{"compound": "Zr3Si3N8", "space_group": "R3", "method": "PBEsol", "volume per atom [Å³ per atom]": 12}
{"compound": "pyrochlore In2Ge2O7", "method": "r2SCAN+D3(BJ)", "volume per atom [Å³ per atom]": 10, "experiment": "In2Ge2O7 (C2/m): volume = 12.54 Å³/atom (diffraction)"}
{"compound": "Al6PAs3Sb2", "space_group": "P3m1", "system": "P = 6 GPa", "method": "PBE", "volume per atom [Å³ per atom]": 23}
{"compound": "ordered Nb0.5Ta1.5Pt", "space_group": "Pmc2_1", "method": "LDA", "volume per atom [Å³ per atom]": 17}